First-principles data

A thin film exposing the (001) face of Zn$_2$Cu$_2$Au$_2$Pd (thickness: approx. 12 Å, indexing: ordered cell, substitution: In for outermost Au) was studied in SG4, where its density of states within about 0.2 eV of the Fermi level equals 0.357 states/eV per atom.
The (110) surface of tetragonal Zn$_2$NiFe in #123 (film 3.7 angstroms in thickness) was studied in HSE06 hybrid DFT, where its net magnetic moment equals 0.7 μB per atom.
Within MACE-MPA-0 (machine-learned potential), tetragonal AuSrP in #119 is found to have a bulk modulus of 59 GPa.
A neutral missing Fe atom in cubic TaFeRa$_2$O$_6$ in #225 (supercell size: 40 atoms) was studied in r2SCAN meta-GGA (remark: not the ground state), where its mean outward shift of the defect site's first shell of neighbours equals 0.120 Å and its largest shift of a host atom equals 0.120 Å.
Within GW (G₀W₀@PBEsol), the (110) surface of cubic InP in #216 (film 6.2 angstroms in thickness) is found to have a calculated band gap of 1.6 eV. In the lab, bulk InP (F-43m) shows a band gap of 1.42 eV (Varshni fit to 0 K).
Within r2SCAN meta-GGA, monoclinic V$_2$CaO$_5$ in #11 is found to have a largest spin moment on one atom of 0.768 μB.
tetragonal RuIr$_2$TaSi$_2$ in #107 was studied in HSE06 hybrid DFT, where its bulk modulus equals 299 GPa.
The (100) surface of orthorhombic TaZr$_3$N$_2$ in #63 (film 11.4 angstroms in thickness) was studied in SevenNet-0 (machine-learned potential), where its surface energy equals 1.7 J/m².